{"compound": "H4NF-I", "system": "under an applied pressure of 9 GPa", "measured": "H4NF (P63mc) at ambient pressure: volume 10.17 Å³/atom (diffraction)", "method": "DFT-PBEsol", "volume per atom [Å3/atom]": 7.5}
{"compound": "triclinic AlRbBr6", "space_group": "P1", "method": "revTPSS", "remark": "doubtful: it includes the strain energy of another functional's geometry", "E_form [eV/atom]": -1.17}
{"compound": "trigonal Zn2HgTe3", "space_group": "P3m1", "system": "shear strain of +3.6% between the [1-100] and [11-20] directions", "method": "hybrid DFT (HSE06)", "lowest zone-centre optic mode frequency (negative when imaginary) [1/cm]": 27.45}
{"compound": "orthorhombic Pd5Ta", "space_group": "Cmmm", "method": "DFT (r2SCAN)", "ρ_calc [g cm⁻³]": 13.01, "average nearest-neighbor distance [Å]": 2.721, "a-axis length [Å]": 3.952, "b-axis lattice constant [Å]": 11.62, "lattice parameter c [Å]": 3.962, "average nearest-neighbor distance at the 12-coordinate Ta site [Å]": 2.751}
{"compound": "rhombohedral Al5As2Sb3", "space_group": "R-3m", "system": "biaxially strained by -3% in the (11-20) plane, cell otherwise fixed", "method": "DFT (r2SCAN)", "remark": "without LO-TO splitting", "highest phonon wavenumber at q = 0 (without LO–TO splitting) [1/cm]": 315}
{"compound": "orthorhombic RhZnScO4", "space_group": "Imma", "system": "(100) in-plane biaxial strain of +1.5%", "method": "DFT (r2SCAN)", "remark": "doubtful", "mean electronic dielectric constant ε_∞": 5.422, "directionally averaged long-wavelength refractive index": 2.329}
{"compound": "ZrTe", "space_group": "P-6m2", "system": "+2.4% biaxial strain in the (10-10) plane, other dimensions held", "method": "hybrid DFT (HSE06)", "strain energy per atom [meV per atom]": 21.13, "mean biaxial stress (tension positive) [GPa]": 5.644}
{"compound": "Hf2ZrS3Se3", "space_group": "P3m1", "system": "at 2 GPa", "method": "rVV10", "calculated smallest direct gap [eV]": 0.898}